MgP4 [P21/c]
functional: r2SCAN
volume: 19.7 Å³ per atom
experiment: volume 19.46 Å³/atom (diffraction)

Ca3Ga2Ge3O12 [Ia-3d]
functional: r2SCAN
volume: 11.5 Å³ per atom
experiment: volume 11.51 Å³/atom (300 K, diffraction)

Zr2PTe2 [R-3m]
functional: optB86b-vdW
volume: 24.6 Å³ per atom

cubic perovskite RbMgF3 [Pm-3m]
functional: rev-vdW-DF2
volume: 13.7 Å³ per atom

Sc3Mg4Al [I4/mmm]
functional: r2SCAN
volume: 22.2 Å³ per atom

Sc4FeAl3 [P4/mmm]
functional: r2SCAN
volume: 18.6 Å³ per atom

Ba3LaAu4 [P4/mmm]
functional: r2SCAN
volume: 30.4 Å³ per atom

Ti4BeN2 [Cmcm]
functional: r2SCAN
volume: 11.6 Å³ per atom